According to r²SCAN+SOC, Ba2Au2Zn [C2/m] has a computed bandgap of 0.0 eV. According to HSE06, NiPtBi3 [P21/m] (at 4 GPa) has a density of states within about 0.2 eV of the Fermi energy of 0.381 states/eV per atom. At the PBEsol+SOC level, CdLa2MnO6 [R-3] shows a magnetization M of 0.3 μB/atom. According to PET-OMat-S (machine-learned potential), Sc2PdAu [P4/mmm] has a frequency of the lowest Γ-point optical mode (negative values denote imaginary frequencies) of 26.79 1/cm. According to HSE06, CrBiSe2 [R-3m] has a largest single-site spin moment (m_max) of 3.094 μ_B. According to GGA-PBEsol, Zr2CrMnCo2 [Cmcm] (-1.5% (100) biaxial strain) (remark: doubtful) has an a-axis lattice constant of 5.058 Å, a unit cell dimension b of 8.357 Å, a cell length c of 7.667 Å, a mass per unit volume of 8.346 g/cm³, a mean NN distance of 2.512 Å and a distance from chromium to the closest atom in its first coordination shell of 2.347 Å. At the r²SCAN level, La2OSeF2 [R-3m] shows a volume of 18 Å³/atom. According to LDA, Mg2SeS [P-4m2] (-2% uniaxial strain along [100]) (remark: doubtful) has a hole effective mass (harmonic mean over directions) of 0.581 m0. According to r²SCAN, VCu3 [Pm-3m] (constrained to the VIr3 lattice) has a magnetization M of 0.9 μB/atom. At the GGA-PBEsol level, CsScTe2 [P63/mmc] shows a CBM effective mass of 0.53 m0. At the MN15 level, AsSCl [P-1] shows a computed E_g (direct) of 4.859 eV. At the LAK level, V3PbC [Cmcm] (16 GPa) shows a density of states within about 0.2 eV of the Fermi energy of 0.549 states/eV per atom. At the PBEsol+SOC level, V3Ag2 [I4/mmm] (constrained to the Ti3Ag2 lattice) shows a density of states within about 0.2 eV of the Fermi energy of 0.983 states/eV per atom. At the PBEsol+DMFT level, CuBeSe2 [I-42d] (uniaxial strain ε = +0.5% along [110]) shows a largest persistent d-electron local moment in the paramagnet of 0.035 μ_B, a maximum instantaneous local moment of a d shell of 0.452 μ_B and a mass enhancement m*/m of 1.019. According to WC, CsCl-type ScRu has a computed bandgap of 0.0 eV. At the r²SCAN+rVV10 level, WCl6 [R-3] (at 4.5 GPa) shows a hole effective mass (harmonic mean over directions) of 0.655 m0. According to r²SCAN, SrAg2Te2 [C2/c] has a computed E_g (direct) of 1.488 eV. At the SCAN level, PbMgS2 [I-42d] (remark: doubtful: it includes the strain energy of another functional's geometry) shows a formation energy of -1.0 eV atom⁻¹. At the TPSSh level, wurtzite ZnO ([11-20], [1-100] shear strain component = +0.75%) shows a computed E_g (direct) of 1.711 eV. Measurements on unstrained ZnO (hexagonal, P63mc) find a band gap of 3.3 eV. According to HSE06, SrHfSn2O6 [F-43m] has a computed E_g (direct) of 3.932 eV. According to HSE06, CsZn4As3 [P4/mmm] has a mass per unit volume of 5.424 g/cm³, a mean NN distance of 2.685 Å, an a-axis lattice constant of 4.202 Å, a cell length c of 10.73 Å and an average nearest-neighbor distance at the 20-coordinate Cs site of 4.068 Å. Measurements on it find a = 4.179, c = 10.571 Å (200 K, diffraction). At the r²SCAN level, LaHfSbO6 [P312] (+1% (11-20) biaxial strain) shows a volume of 15 Å³/atom. According to r²SCAN+rVV10, TaSiC2 [R3m] has a frequency of the lowest Γ-point optical mode (negative values denote imaginary frequencies) of -68.47 1/cm. At the HSE06 level, Hf3NiO [Cmcm] shows a computed bandgap of 0.0 eV.